TaInO<sub>2</sub> [R-3m, #166] was studied in r²SCAN, where its average volume per atom equals 14.7 Å3/atom.
PdSe<sub>2</sub>F [C222<sub>1</sub>, #20] (+2% uniaxial strain along [100]) was studied in PBEsol, where its lowest optical-branch frequency at the BZ center (negative for an imaginary mode) equals 57.07 cm^-1.
Sr<sub>2</sub>CaO<sub>3</sub> [P-3m1, #164] was studied in SOGGA, where its static dielectric constant equals 18.3.
Mg<sub>2</sub>Pb<sub>3</sub>S<sub>5</sub> [R-3m, #166] (-1% uniaxial strain along [1-100]) was studied in MACE-MPA-0 (machine-learned potential), where its total energy per atom referenced to zero strain equals 0.399 meV atom⁻¹ and its uniaxial normal stress (compression negative) equals -0.552 GPa.
Within HSE06, Ba<sub>3</sub>Zr<sub>2</sub>PbO<sub>9</sub> [P-3m1, #164] (-1.5% biaxial strain in the (0001) plane) is found to have a calculated direct band gap of 4.897 eV.
Within HSE06, Si<sub>4</sub>GeSn<sub>3</sub> [Pmm2, #25] (at 0.5 GPa) is found to have an average volume per atom of 25.2 Å3/atom.
Within PET-MAD-S 1.6 (machine-learned potential), Mg4GeS5 [I4] is found to have an enthalpy of formation of -1.39 eV/atom.
Within r²SCAN, ScPd<sub>2</sub>Mg<sub>2</sub> [P-3m1, #164] (on the lattice of ScPd2In2) is found to have a D(E) averaged from about 0.2 eV below to about 0.2 eV above E<sub>F</sub> of 0.543 states/eV per atom, a Drude plasma energy ħω_p averaged over directions of 5.102 eV, an unscreened plasma energy in the basal plane of 5.015 eV, a free-carrier plasma energy in the c direction of 5.271 eV, a product of resistivity and electron mean free path, averaged over directions of 12.06 10⁻¹⁶ Ω m² and a ρλ perpendicular to the c-axis of 13.00 10⁻¹⁶ Ω m².
Within PET-OMat-S (machine-learned potential), IrCo<sub>3</sub>Al<sub>4</sub> [P4/mmm, #123] is found to have a bulk elastic modulus of 186 GPa.
Within MACE-MPA-0 (machine-learned potential), Ba<sub>2</sub>Ca<sub>2</sub>P<sub>2</sub>O [I4/mmm, #139] is found to have a Hill-averaged shear modulus G<sub>H</sub> of 30.56 GPa, a Hill Young's modulus E<sub>H</sub> of 74.76 GPa, a C<sub>11</sub> of 95.98 GPa, a C<sub>12</sub> of 34.47 GPa, a C<sub>13</sub> of 18.48 GPa and a C<sub>33</sub> of 76.33 GPa.
selenium oxydifluoride (SeOF<sub>2</sub>) [Pca2<sub>1</sub>, #29] (at 8 GPa) was studied in HSE06+D3(BJ), where its calculated direct band gap equals 4.849 eV.
Nb<sub>10</sub>SnPb [C2/m, #12] (-0.75% uniaxial strain along [100]) was studied in HSE06, where its average volume per atom equals 18.4 Å3/atom.
Ni<sub>3</sub>Sb [I4/mmm, #139] was studied in r²SCAN, where its average volume per atom equals 12.6 Å3/atom. As measured, Ni3Sb (Pmmn) has a volume of 13.02 Å³/atom (diffraction).
Y<sub>3</sub>SbSe<sub>2</sub> [Immm, #71] was studied in HSE06, where its D(E) averaged from about 0.2 eV below to about 0.2 eV above E<sub>F</sub> equals 0.374 states/eV per atom.
Within HISS, La<sub>2</sub>NiZn [Amm2, #38] is found to have a D(E) averaged from about 0.2 eV below to about 0.2 eV above E<sub>F</sub> of 0.657 states/eV per atom and a ⟨v<sub>F</sub>⟩ of 2.611 10⁵ m/s.
Within PBEsol, ZrTa<sub>2</sub>Al<sub>4</sub> [I4/mmm, #139] is found to have a Hill-averaged shear modulus G<sub>H</sub> of 95.94 GPa, a Hill Young's modulus E<sub>H</sub> of 235.2 GPa, a C<sub>11</sub> of 244.1 GPa, a C<sub>12</sub> of 107.9 GPa, a C<sub>13</sub> of 76.95 GPa and a C<sub>33</sub> of 273.7 GPa.